Calculated properties

LDA run on AlCd3Pd4 (space group I4/mmm, No. 139) finished: ΔH_f = -0.53 eV/atom
r²SCAN run on Ga4Ca2Na (space group Immm, No. 71) finished: a-axis lattice constant = 3.939 Å, length of lattice vector b = 4.385 Å, c lattice constant = 19.22 Å, ρ = 3.821 g/cm3, mean NN distance = 2.787 Å, shortest Ca nearest-neighbour distance = 3.097 Å
GLLB-SC run on Zn3SSeTe (space group Imm2), +3% uniaxial strain along [010], other dimensions held finished: computed direct band gap = 1.714 eV
GGA-PBEsol run on Au4Ti (space group I4/m, No. 87) finished: V/N = 16.5 Å³ per atom
r²SCAN run on ScLiSe2 (space group P3m1, No. 156) (remark: without LO-TO splitting) finished: maximum zone-center phonon frequency (no LO-TO splitting) = 379 1/cm
PBEsol+DMFT run on NiPt2Fe3 (space group C2/m, No. 12), at p = 3 GPa finished: maximum long-time d-shell magnetic moment in the paramagnetic phase = 2.407 μB, highest instantaneous on-site magnetic moment of the d electrons = 2.697 μB
r²SCAN run on Ag3SeO3F3 (space group R3) finished: N(E) within ~0.2 eV of E_F = 0.820 states/eV per atom
vdW-DF-cx run on monoclinic AgCNS, [100], [010] shear strain component = +2.25% finished: computed direct band gap = 2.694 eV
SevenNet-0 (machine-learned potential) run on TiCo7 (space group P-6m2) finished: V/N = 11.3 Å³ per atom
HSE06+D3(BJ) run on C18H8N4O2 (space group C2/m, No. 12) finished: computed bandgap = 2.81 eV
GGA-PBEsol run on PbSr5Se6 (space group P-31m, No. 162) finished: total (electronic + ionic) dielectric constant = 18.0
SevenNet-0 (machine-learned potential) run on Zr8C4O (space group P-4m2, No. 115), +0.5% biaxial strain parallel to (001) finished: strain energy E_s = 0.757 meV/atom, average in-plane stress (tensile positive) = 1.540 GPa
HSE06+D3 run on C2H6Hg (space group P21/c, No. 14) (remark: doubtful) finished: directionally averaged hole effective mass (harmonic mean) = 2.338 m_0
HSE run on Mg2C3 (space group Pnnm, No. 58), +1% biaxial strain parallel to (001) finished: computed bandgap = 2.33 eV
r2SCAN+D4+SOC run on C10H11NTe (space group P-1, No. 2), at p = 4 GPa (remark: doubtful) finished: average electron effective mass = 2.38 m_0
HSE run on SnCd2GeP3As (space group P1, No. 1) finished: computed bandgap = 1.15 eV
GGA-PBEsol run on CoMoGe (space group Pnma, No. 62) finished: N(E) within ~0.4 eV of E_F = 0.931 states/eV per atom
GGA-PBEsol run on B1 PbS finished: computed bandgap = 0.20 eV; vs experiment: band gap 0.41 eV (powder, diffuse reflectance)
SevenNet-0 (machine-learned potential) run on ZnLaGe2 (space group P21/m, No. 11) finished: V/N = 21.7 Å³ per atom
PET-OMat-S (machine-learned potential) run on CoMn2TiO6 (space group R3) (remark: without LO-TO splitting) finished: maximum zone-center phonon frequency (no LO-TO splitting) = 637 1/cm
GGA-PBEsol run on Ti2C (space group P-3m1) finished: N(E) within ~0.2 eV of E_F = 0.759 states/eV per atom, Fermi velocity averaged over the Fermi surface = 2.461 10⁵ m/s, G_H = 65.14 GPa, VRH-averaged elastic modulus E = 169.3 GPa, elastic stiffness c11 = 352.3 GPa, elastic stiffness c12 = 60.70 GPa
v2-sregTM run on MnSn2Te4 (space group R-3m, No. 166) finished: N(E) within ~0.2 eV of E_F = 0.420 states/eV per atom, degree of spin polarisation around E_F = 41.17 %, max. atomic spin moment m_s = 3.887 μB
SG4 run on Ag5Si2 (space group P-1, No. 2) finished: N(E) within ~0.2 eV of E_F = 0.306 states/eV per atom
r²SCAN run on Al6WTi (space group C2/m, No. 12) finished: V/N = 15.1 Å³ per atom
GGA-PBEsol run on HfCa2S2Se2 (space group I4/mmm, No. 139) finished: V/N = 24.8 Å³ per atom
r2SCAN+D3(BJ) run on InAlTe3 (space group R3m, No. 160) finished: V/N = 31.6 Å³ per atom
r²SCAN run on RhMgCa2O6 (space group R-3, No. 148), biaxially strained by -3.6% in the (0001) plane, cell otherwise fixed (remark: not the ground state) finished: N(E) within ~0.2 eV of E_F = 0.105 states/eV per atom, degree of spin polarisation around E_F = 36.57 %, max. atomic spin moment m_s = 1.464 μB, average in-plane stress (tensile positive) = -16.11 GPa
LAK run on Al6AgCo5 (space group Cmmm, No. 65) (remark: doubtful: it includes the strain energy of another functional's geometry) finished: ΔH_f = -0.29 eV/atom
SOGGA11 run on α-AlAgO2, uniaxial strain ε = -0.8% along [1-100] finished: computed direct band gap = 2.877 eV
r²SCAN run on Pt6CrV (space group P4/mmm, No. 123), +0.75% biaxial strain parallel to (001) finished: total magnetic moment per atom = 0.53 μB per atom
GGA-PBEsol run on CuAu3 (space group Pmmn, No. 59), biaxially strained by +1.6% in the (001) plane, cell otherwise fixed finished: N(E) within ~0.2 eV of E_F = 0.322 states/eV per atom, strain energy E_s = 8.957 meV/atom, average in-plane stress (tensile positive) = 5.230 GPa
PBEsol+DMFT run on Fe4LaCaGe4 (space group P4/mmm, No. 123) finished: maximum long-time d-shell magnetic moment in the paramagnetic phase = 0.687 μB, highest instantaneous on-site magnetic moment of the d electrons = 1.863 μB, quasiparticle mass enhancement factor m*/m_b = 1.798